r²SCAN gives hexagonal GaInZn$_4$O$_7$ in No. 194 (under biaxial strain of +1.2% in the (0001) plane) a volume per atom of 12 Å^3/atom.
LDA predicts that monoclinic Zr$_2$TiS$_2$Se$_4$ in No. 12 has a volume per atom of 22 Å^3/atom.
HSE06 gives cristobalite-type aluminum phosphate in No. 82 (uniaxial [100] strain of +0.75%) a volume per atom of 16 Å^3/atom. Experimentally, unstrained AlPO4 (P3121) has a volume of 12.89 Å³/atom (diffraction).
r²SCAN predicts that tetragonal CuTaTi in No. 129 (pressure: 6 GPa) has a volume per atom of 15 Å^3/atom.
MS1 predicts that tetragonal titanium diantimonide in No. 129 has a volume per atom of 22 Å^3/atom. When TiSb2 (I4/mcm) is measured, the volume is 21.51 Å³/atom (293 K, diffraction).
r²SCAN gives hexagonal InZr$_4$MgC$_2$ in No. 187 a volume per atom of 19 Å^3/atom.
AM05 predicts that Rb2PdF3Br in Amm2 has a volume per atom of 23 Å^3/atom.
PBEsol predicts that CaMg2N2 in P-3m1 (-0.75% uniaxial strain along [0001]) has a volume per atom of 13 Å^3/atom.
r²SCAN gives orthorhombic Ga$_4$CO$_4$ in No. 36 a volume per atom of 14 Å^3/atom.
PET-OMat-S (machine-learned potential) predicts that tetragonal ZnLi$_2$GeTe$_4$ in No. 82 has a volume per atom of 31 Å^3/atom.
r²SCAN gives hexagonal InMn in No. 191 a volume per atom of 21 Å^3/atom.
HSE12s predicts that tetragonal GaRu$_2$Sc$_3$ in No. 123 has a volume per atom of 17 Å^3/atom.
r²SCAN gives trigonal Hf$_2$CsN$_3$ in No. 164 a volume per atom of 15 Å^3/atom.
MACE-MPA-0 (machine-learned potential) gives hexagonal VNaI$_3$ in No. 194 (remark: not the ground state) a volume per atom of 38 Å^3/atom.
optPBE-vdW predicts that orthorhombic IrTiGeSi in No. 65 has a volume per atom of 15 Å^3/atom.
PBEsol predicts that triclinic SnZnCuLiS$_2$Se$_2$ in No. 1 has a volume per atom of 22 Å^3/atom.
HISS+SOC predicts that trigonal Al$_3$Ga$_2$InP$_6$ in No. 156 has a volume per atom of 21 Å^3/atom.
AM05 gives α-tin monosulfide a volume per atom of 24 Å^3/atom. In the lab, it shows a volume of 24.19 Å³/atom (diffraction).
MACE-MPA-0 (machine-learned potential) predicts that cubic rhenium trioxide has a volume per atom of 14 Å^3/atom. In the lab, ReO3 (Pm-3m) shows a volume of 13.02 Å³/atom (diffraction).
SCAN+rVV10 gives tetragonal Cr$_2$V in No. 139 a volume per atom of 12 Å^3/atom.
r²SCAN gives monoclinic Zn$_4$AsPN$_6$ in No. 8 a volume per atom of 11 Å^3/atom.
r²SCAN gives tetragonal BAl$_4$As$_5$ in No. 82 a volume per atom of 21 Å^3/atom.
HSE06 predicts that D019 Ir$_3$W has a volume per atom of 14 Å^3/atom. When it is measured, the volume is 14.35 Å³/atom (diffraction).
mBEEF predicts that cubic RuWTa$_2$ in No. 225 has a volume per atom of 16 Å^3/atom.
r²SCAN gives monoclinic Ga$_2$In$_2$S$_5$Se in No. 5 a volume per atom of 21 Å^3/atom.
r²SCAN gives tetragonal AlAu$_2$Mg in No. 123 a volume per atom of 17 Å^3/atom.
r²SCAN gives tetragonal Al$_4$MgAgLa in No. 123 a volume per atom of 21 Å^3/atom.
r2SCAN+rVV10 gives Au9InSb2 in P-3m1 a volume per atom of 19 Å^3/atom.
LDA gives La2AgAl7 in P4mm a volume per atom of 20 Å^3/atom.
PBEsol predicts that Na2GeMoN4 in I-4 has a volume per atom of 14 Å^3/atom.
LDA predicts that body-centered cubic molybdenum has a volume per atom of 15 Å^3/atom. When it is measured, the volume is 15.58 Å³/atom (diffraction).
rev-vdW-DF2 gives monoclinic Re$_3$S$_5$Te in No. 8 a volume per atom of 19 Å^3/atom.